Calculated properties

Task: estimate the r2SCAN result for the In₃Al₂P₅(100) surface in No. 119 (8.1 Å thick).
Answer: calculated bandgap energy 1.49 eV
When In3Al2P5 (alloy, P63mc) is measured, the band gap is 2.23 eV (nanostructure, 300 K, photoluminescence).